Calculations on FeNb2O6 (space group Pbcn) with r2SCAN+U (remark: the magnetic order is undecided) yield a largest site-resolved magnetic moment of 3.48 μ_B, a μ_0M_s of 0.00 T and an energy advantage of parallel spin alignment over the best alternative arrangement of 0.0 meV per magnetic atom. As measured, it has an ordered moment of 3.87 μB (for Fe, 4.2 K).
With r2SCAN+rVV10, we obtain for Pt5SnSi (space group P4/mmm) a density of 16.90 g/cm³, an energy above the convex hull of competing phases of -13 meV/atom, a cohesion energy of 6.13 eV/atom and a D(E_F) of 0.14 per eV per atom.
Calculations on BaGdSb (space group I4/mmm) with r2SCAN meta-GGA yield a modulus of elasticity in shear of 18.1 GPa and a Young's modulus E of 47 GPa.
With r2SCAN meta-GGA, we obtain for Sr2AuN (space group Cmcm) a modulus of elasticity in shear of 25 GPa and a Young's modulus E of 64 GPa.
Calculations on Gd3InO6 (space group Ia-3) with HSE06 hybrid DFT yield a cell volume per atom of 15.1 A^3/atom.
Calculations on TiRuO4 (space group Cmmm) with r2SCAN meta-GGA yield a cell volume per atom of 10.6 A^3/atom.
With r2SCAN meta-GGA, we obtain for ScMn6AlGe5 (space group P-6m2) a density of 6.84 g/cm³, an energy above the convex hull of competing phases of 52 meV/atom, a cohesion energy of 3.83 eV/atom and a D(E_F) of 0.48 per eV per atom.
With r2SCAN meta-GGA, we obtain for Sr3(BO3)2 (space group R-3c) a density of 4.26 g/cm³ and a cohesion energy of 6.26 eV/atom.
With r2SCAN meta-GGA, we obtain for the Th2NiC(101) surface (space group Cmcm) (spin-restricted) a work function φ of 2.89 eV.
Calculations on the Tm2NiSn6(130) surface (space group Cmmm) (spin-restricted) with r2SCAN+rVV10 yield a surface energy σ of 1.05 J/m².
Calculations on FeCo8 (space group I4/mmm) with r2SCAN meta-GGA yield a μ_0M (r2SCAN) of 2.08 T.
With PBEsol+DMFT at 600 K with a fixed double counting, paramagnetic, we obtain for Mn6Co5Ga (space group Cmmm) a calculated paramagnetic-phase band gap from dynamical mean-field theory of 0.0 eV, a maximum DMFT instantaneous local moment √⟨m_z²⟩ of 3.55 μ_B and a largest long-lived local moment along one axis in paramagnetic DMFT of 3.35 μ_B.
Calculations on LiBC (space group P63/mmc) with HSE06 hybrid DFT yield a calculated smallest valence-to-conduction band separation at the same k-point of 1.95 eV.
With r2SCAN meta-GGA, we obtain for MnCoGa (space group I4mm) a largest site-resolved magnetic moment of 3.55 μ_B, a μ_0M_s of 1.52 T, an abs((N_↑ − N_↓)/(N_↑ + N_↓)) at E_F of 100 % and an energy advantage of parallel spin alignment over the best alternative arrangement of 51 meV per magnetic atom.
Calculations on Li4Fe7O12 (space group P21) with r2SCAN+U yield a stabilization energy of the most stable spin configuration found, collinear or not, relative to the trial's own configuration of 0.0 meV per magnetic atom, an energy lowering due to spin noncollinearity with the structure frozen of 0.0 meV per magnetic atom, a noncollinear stabilization energy relative to the most stable collinear configuration of 0.0 meV per magnetic atom, an E(lowest coplanar or collinear) − E(noncoplanar) of 0.0 meV per magnetic atom, an E_FM − E_min (minimum over collinear and non-collinear orders) of 88 meV per magnetic atom and a μ₀M (noncollinearity allowed) of 0.00 T.
Calculations on HfTa2C3 (space group Immm) with r2SCAN meta-GGA yield a ΔH_f of -0.85 eV/atom.
Calculations on Sr2PdO3 (space group Immm) with r2SCAN+rVV10 yield a cell volume per atom of 14.9 A^3/atom. As measured, it has a volume of 15.10 Å³/atom (diffraction).
Calculations on LaCrO3 (space group Pnma) with r2SCAN meta-GGA yield a largest site-resolved magnetic moment of 2.33 μ_B, a μ_0M_s of 0.00 T and an energy advantage of parallel spin alignment over the best alternative arrangement of -80 meV per magnetic atom. In experiments on it, the ordered moment is 2.49 μB (powder, for Cr, neutron diffraction).
Calculations on the Sc3CuGa2(01-11) surface (space group P-3m1) with r2SCAN meta-GGA yield a surface energy σ of 1.42 J/m².
Calculations on the Tb3CoNi(40-3) surface (space group C2/m) with r2SCAN meta-GGA yield a surface energy σ of 0.93 J/m².
With r2SCAN meta-GGA, we obtain for Cr3BO6 (space group Pnma) a ΔH_f of -2.46 eV/atom.
With G0W0@r2SCAN, we obtain for Na2H2P2O7·6H2O (space group C2/c) a calculated spin-orbit-corrected G0W0 minimum direct gap of 9.31 eV and a lowest direct bandgap relative to the fundamental bandgap (one-shot GW with spin-orbit interaction) of 0.00 eV.
Calculations on B2 MnNi (space group Pm-3m) with r2SCAN meta-GGA yield a bulk modulus B of 152 GPa.
Calculations on Na2BO2(OH) (space group Pnma) with r2SCAN meta-GGA yield a cell volume per atom of 10.4 A^3/atom. In experiments on it, the volume is 10.67 Å³/atom (diffraction).